Calculated properties

Calculations on Hf₄AlN₃ (P6₃/mmc) with r2SCAN yield a volume of 13.6 Å^3/atom. Calculations on nickel oxide (R3̄m) (+3% equibiaxial strain in (112̄0)) with PBEsol yield a calculated band gap of 0.61 eV. As measured, unstrained NiO (R-3m) has a band gap of 4.0 eV (powder, O K-edge x-ray emission and absorption). Calculations on Hf₄Al₂CN (P3̄m1) (-2.4% equibiaxial strain in (0001)) with PW91 yield a N(E) within ~0.2 eV of EF of 0.348 states/eV per atom. Calculations on Bi2SeTe2 (R3m) with MACE-MPA-0+D3(BJ) (machine-learned potential) yield a volume of 32.1 Å^3/atom. Calculations on NiHfO₃ (R3̄) (spin-polarized, FM) with SCAN (remark: doubtful: it includes the strain energy of another functional's geometry) yield a ΔEf of -2.78 eV per atom. With PBEsol, we obtain for Pb₄HfZrSn₂O₁₂ (Amm2) (+1% equibiaxial strain in (100)) a unit-cell parameter a of 8.113 Å, a b lattice parameter of 8.286 Å, a length of lattice vector c of 8.440 Å, a density of 8.943 g cm⁻³, a nearest-neighbor distance averaged over all atoms of 2.128 Å and a minimum distance from O to its nearest neighbors of 1.980 Å. Calculations on hafnium diselenide (P4₂/nmc) with HSE06@PBE yield a calculated Eg^dir of 1.040 eV. In the lab, HfSe2 (1T, P-3m1) shows a smallest direct gap of 2.02 eV (reflectivity). Calculations on Ge₂Al₂O₅ (P3̄m1) with rVV10 yield a volume of 11.4 Å^3/atom. Calculations on HgSnSTe (R3m) with MACE-MPA-0 (machine-learned potential) yield a stiffness matrix element C11 of 49.18 GPa, a stiffness matrix element C12 of 53.44 GPa, a stiffness matrix element C13 of 39.15 GPa, a stiffness matrix element C33 of 65.68 GPa and a stiffness matrix element C44 of -15.34 GPa. Calculations on Mg₂Y (P6₃/mmc) with WC yield a N(E) within ~0.2 eV of EF of 0.949 states/eV per atom. Calculations on Fe₂SnSi (P6̄m2) with PBEsol yield a ΔEf of -0.13 eV per atom. Calculations on Cu₅ClBr₄ (I4/mmm) with PBE yield a lowest Γ-point phonon frequency excluding acoustic modes (imaginary reported as negative) of -75.08 1/cm. Calculations on SrTaP2Cl (Ima2) with PBE yield a calculated band gap of 0.00 eV. Calculations on Ge₃Si (R3m) (+2.4% biaxial (112̄0) strain at constant perpendicular cell length) with PBE yield a lowest Γ-point phonon frequency excluding acoustic modes (imaginary reported as negative) of 71.74 1/cm. With PBEsol, we obtain for FeB-type hafnium monosilicide a density of 10.28 g cm⁻³, a nearest-neighbor distance averaged over all atoms of 2.568 Å, a unit-cell parameter a of 6.826 Å, a b lattice parameter of 3.759 Å, a length of lattice vector c of 5.201 Å and a mean distance d_avg of the 7 nearest atoms from the Hf site of 2.733 Å. In experiments on it, the density is 10.27 g/cm³ (FeB type) and a = 6.889, b = 3.772, c = 5.223 Å (diffraction, on the paper's own axes). With MACE-MPA-0 (machine-learned potential), we obtain for PdNi3Ge4 (Pm) a ΔEf of -0.33 eV per atom. With r2SCAN, we obtain for GaAlN₂ (P3m1) a calculated band gap of 2.88 eV. With PBE, we obtain for ZnLa2P2Te (P-6m2) (-0.75% biaxial strain in the (0001) plane) an εzz (z normal to the (0001) plane) of 0.623 %. Calculations on wurtzite indium antimonide (P6₃mc) (+1% equibiaxial strain in (0001)) with AM05 (remark: without LO-TO splitting) yield a highest-frequency Γ mode without LO–TO splitting of 174 1/cm. Experiment gives unstrained InSb (zinc blende, F-43m) a highest zone-centre phonon of 180 cm⁻¹ (Raman spectroscopy). Calculations on TiNbN₂ (C2/m) (uniaxial strain ε = +1.5% along [010]) with vdW-DF-cx yield a calculated band gap of 0.00 eV. With PET-OMAD-S (machine-learned potential), we obtain for AuBi₄ (Ccce) (remark: without LO-TO splitting) a highest-frequency Γ mode without LO–TO splitting of 93 1/cm. With PBE+D4, we obtain for TlGaSSe (P3m1) a calculated band gap of 0.00 eV. With PBEsol, we obtain for Ba₃ZrTi₂O₉ (P4mm) (+0.75% equibiaxial strain in (001)) a volume of 13.4 Å^3/atom. With PBEsol, we obtain for SnAl2GeO6 (R3) (+1.2% biaxial strain in the (0001) plane) a me* of 0.70 mₑ. With PBEsol, we obtain for K₃NbO₈ (I4̄2m) (remark: without LO-TO splitting) a highest-frequency Γ mode without LO–TO splitting of 911 1/cm. In experiments on it, the highest zone-centre phonon is 840 cm⁻¹ (powder, room-temperature Raman). Calculations on ZrAl₂Sn (Pmm2) (+2% strain along [100], no Poisson relaxation) with PET-OMat-S (machine-learned potential) yield a ΔE vs. the undeformed cell of 3.907 meV per atom and a uniaxial tensile stress (negative in compression) of 2.677 GPa. With LDA, we obtain for SrCa₂F₆ (I4/mmm) (+2% equibiaxial strain in (001)) a calculated band gap of 6.85 eV. Calculations on double perovskite Cs2AgAsCl6 (Fm-3m) with LAK yield a me* of 0.37 mₑ. With HSE06@PBE, we obtain for a two-dimensional structure of antimony trisulfide (isotropic in-plane strain of +2.25%) an electron affinity χ of 4.07 eV. Calculations on VNbC₂ (P6̄m2) (-4.5% biaxial (0001) strain at constant perpendicular cell length) with AM05 yield a magnetization M of 0.00 μB per atom. Calculations on rock-salt vanadium carbide (fixed VN cell) with r2SCAN yield a calculated band gap of 0.00 eV. Measurements on unstrained VC (NaCl type, Fm-3m) find a band gap of 0 eV (a metal, no gap). With PBE, we obtain for B2 YRh (Pm3̄m) (remark: doubtful) a N(E) within ~0.2 eV of EF of 0.589 states/eV per atom and a ⟨vF⟩ of 4.741 10⁵ m/s.